crystal; space group; system; measured; method; remark; calculated band gap [eV]
IrPt₇; Cmmm; -; -; WC; -; 0.00
RuIr3O8; R-3; +1% biaxial strain in the (11-20) plane; -; PBE; -; 0.00
Sr₂CP₂Cl₂; C2/m; ε_biax = -3% in the (001) plane, all other strains zero; -; PBE0@PBE; -; 2.77
SnGe₃Te₄; C2/m; -; -; PBE; doubtful: the gap is so narrow that the bands may be crossed or inverted; 0.11
AlB2-type HfB2; P6/mmm; +1.6% uniaxial strain along [0001], other dimensions held; unstrained HfB2 (P6/mmm): band gap 0 eV (a metal, no gap); r2SCAN; -; 0.00
CdMnTe₂; Cm; +1.5% strain applied along the [100] axis; unstrained CdMnTe2 (alloy, F-43m): band gap 2.1 eV (293 K, optical absorption edge); PBE+U; -; 1.47
TaP; I4₁md; -; band gap 0 eV (metallic, no gap); rSCAN; -; 0.00
CuAsF₄; R3̄m; cell parameters taken from CuSbF₄; -; LDA; -; 0.65
Sc₂YN₃; Immm; -; -; revPBE; doubtful: the gap is so narrow that the bands may be crossed or inverted; 0.09
Mg₃CdF₈; Pm3̄m; -; -; HSE06@PBE; -; 6.64
PbTiO₃; Pm3̄m; cell parameters taken from PbSnO₃; -; r²SCANh; -; 2.70
CaZnO₂; I4₁/amd; -; -; HSE06@PBE; -; 4.18
In2GaAlAs4; Cm; +4.5% shear strain between [100] and [010]; -; PBE; doubtful: the gap is so narrow that the bands may be crossed or inverted; 0.03
BN; P6̄m2; P = 1.5 GPa; BN (P-6m2) at ambient pressure: optical gap 6.04 eV (deep-UV cryogenic micro-photoluminescence of the exciton); GFN1-xTB (tight binding); -; 3.88
NaNbO3; R3m; +1.5% biaxial strain in the (0001) plane, other dimensions held; unstrained NaNbO3 (Pbcm): band gap 3.4 eV (photoconductivity); HSE06; -; 3.93
Pb6S5Se; P-6m2; -; -; PBE; -; 1.26
hexagonal CdS; -; -; band gap 2.4 eV (295 K); PBEsol0; -; 2.43
Al2NP; P3m1; -; -; HSEsol; -; 0.25
Na₂ZnMnO₄; P6̄m2; -; -; PW91; -; 0.00
CdSn₅Se₆; Cmm2; -; -; r2SCAN; -; 0.00
Y₆AlC₂Pb; P4/mmm; (001) in-plane biaxial strain of -2%; -; WC; -; 0.00
Cd₂MgTe₃; I4̄m2; -; -; HSE06@PBE; -; 1.97
ScHfIr₄; F4̄3m; cell parameters taken from ScHfCo₄; -; PBEsol; -; 0.00
AgBiSeTe; R3m; (112̄0) in-plane biaxial strain of -2.4%; -; HSE06@PBE; -; 1.09
In₈P₃NAs₄; R3m; -; -; PBE+D3(BJ); -; 0.00
BaAl₂ZrO₆; R32; P = 6 GPa; -; HSEsol; -; 4.51
α-HgS; -; -; band gap 2.1 eV (red form); GW (G0W0 from PBEsol); -; 1.67
Ba₃Zr₃Sn₂C₂; P4̄m2; -; -; TPSS; -; 0.00
Mg₂Mn₃AlSe₈; R3̄m; -; -; revPBE; -; 0.00
BaCrSb₂; I4/mmm; -; -; LAK; -; 0.00
Al₃GaO₆; R3̄; ordering with R3̄ symmetry, 29% of pairs unlike; Al3GaO6 (alloy, R-3c): band gap 7.88 eV (film, XPS energy-loss onset); PBEsol; -; 4.82
MgZnSe₂; P3m1; (0001) in-plane biaxial strain of +1.6%; -; GW (G0W0 from PBEsol); -; 2.67